DFT results

PBEsol predicts that SnSiO4 (P2) (-2% uniaxial strain along [010]) has an average volume per atom of 13.8 Å3/atom.

LDA gives ordered HgSe0.5Te0.5 (#123) an average volume per atom of 24.3 Å3/atom.

PBE predicts that ordered Hf0.25Ti0.75O2 (#25) has an average volume per atom of 12.6 Å3/atom.

PET-MAD-S 1.6 (machine-learned potential) gives Ba2Ag2CS (P-6m2) an average volume per atom of 24.1 Å3/atom.

rVV10 predicts that alpha-quartz silica has an average volume per atom of 12.6 Å3/atom. When SiO2 (P3121) is measured, the volume is 12.54 Å³/atom (diffraction).

r2SCAN predicts that Sn2Si2CGe3 (Pm) has an average volume per atom of 21.4 Å3/atom.

SevenNet-0 (machine-learned potential) gives CoPd2NiGe4 (Pm) (-0.75% uniaxial strain along [001]) (remark: doubtful: it relaxed to a cell whose proportions differ from the given one's by over 8%) an average volume per atom of 15.0 Å3/atom.

LDA gives HfWO5 (hafnium tungsten oxide) (#107) an average volume per atom of 18.9 Å3/atom.

r2SCAN gives fluorite-type PtIn2 an average volume per atom of 21.8 Å3/atom. Measurements on PtIn2 (Fm-3m) find a volume of 21.37 Å³/atom (diffraction).

PBEsol predicts that AlInAu2Sb4 (aluminum indium gold antimonide) (#16) has an average volume per atom of 23.4 Å3/atom.

MACE-MPA-0 (machine-learned potential) gives Al1 Ga2 In2 N6 Sc1 (#8) (ε_[001] = +0.5%, uniaxial) an average volume per atom of 13.3 Å3/atom.

LDA predicts that Ge2 Sb1 Sc1 Se5 (#156) (ε_[1-100] = -1.5%, uniaxial) has an average volume per atom of 22.8 Å3/atom.

PBE+D3(BJ) predicts that TaTi3Se8 (tantalum titanium selenide) (#164) ((0001) in-plane biaxial strain of +2.4%) has an average volume per atom of 21.4 Å3/atom.

rigid-ion Morse (force field) predicts that cubic zirconia (#225) (P = 6 GPa) has an average volume per atom of 10.8 Å3/atom. When ZrO2 (Fm-3m) at ambient pressure is measured, the volume is 10.99 Å³/atom (diffraction).

PBEsol predicts that ErZnPb intermetallic (#216) ((001) in-plane biaxial strain of -1.5%) (remark: not the ground state) has an average volume per atom of 24.0 Å3/atom.

SevenNet-l3i5 (machine-learned potential) predicts that hafnium(IV) nitride (#220) ((001) in-plane biaxial strain of +1.6%) has an average volume per atom of 15.8 Å3/atom.

EAM (force field) predicts that WMo2 (Fmmm) has an average volume per atom of 15.8 Å3/atom.

GFN1-xTB (tight binding) gives SnSi5 (tin silicide) (#156) ((0001) in-plane biaxial strain of +2.4%) an average volume per atom of 24.3 Å3/atom.

GFN1-xTB (tight binding) gives Ge3Si (R3m) an average volume per atom of 23.7 Å3/atom.

r2SCAN gives W2MoO9 (tungsten molybdenum oxide) (#65) an average volume per atom of 15.0 Å3/atom.

PBEsol predicts that GaInO3 (gallium indium oxide) (#146) has an average volume per atom of 11.6 Å3/atom. In experiments on GaInO3 (P63/mmc), the volume is 11.42 Å³/atom (diffraction).

LDA predicts that Ba8 Bi4 F1 N1 (#12) (ε_[001] = +0.5%, uniaxial) has an average volume per atom of 36.2 Å3/atom.

PET-OMat-S (machine-learned potential) predicts that Hf3SnO8 (hafnium tin oxide) (#38) has an average volume per atom of 11.5 Å3/atom.

PBEsol predicts that CoPt2NiSi2 (cobalt platinum nickel silicide) (#160) has an average volume per atom of 13.5 Å3/atom.